DFT results

formula; symmetry; system; method; mean atomic volume [A^3/atom]; lab value
orthorhombic PbSi3CGe3; Amm2, No. 38; -; GGA-PBEsol; 19; -
BaSiN2; I-42d; +1.6% biaxial strain in the (110) plane; SOGGA11; 14; unstrained BaSiN2 (Cmce): volume = 15.09 Å³/atom (150 K, diffraction)